Computed values

According to r2SCAN, Pd4Zn intermetallic (R-3m) has a heat of formation of -0.21 eV per atom.

According to r2SCAN, the SrTiTeO6(11-22) surface (P312) has a surface energy of 0.92 J/m².

At the strained cells' stresses (r2SCAN+rVV10) level, Cu2MgSiS4 (Pmn21) shows a longitudinal modulus M passed to AMSET of 126 GPa.

At the DD-RSH-CAM with spin-orbit coupling level, Cu2MgSiTeSe3 (Cm) shows a calculated electronic band gap of 2.18 eV.

At the r2SCAN+DMFT at 600 K with a fixed double counting, paramagnetic, from the conductivity under 0.5 eV level, ZrFe6Ge6 (P6/mmm) shows a ħω_p (DMFT, σ(ω) integrated from 0 to 0.5 eV) of 3.92 eV.

At the r2SCAN+rVV10 level, diiron silicide (Fe2Si) (P-3m1) shows a mean atomic volume of 10.5 Å³ per atom.

According to r2SCAN+rVV10, lead tellurite (PbTeO3) (P4_1) has a heat of formation of -1.27 eV per atom.

Experiment gives ZrGe2 (Cmcm) a volume of 17.78 Å³/atom (diffraction). According to PBEsol, ZrGe2 (Cmcm) has a mean atomic volume of 17.8 Å³ per atom.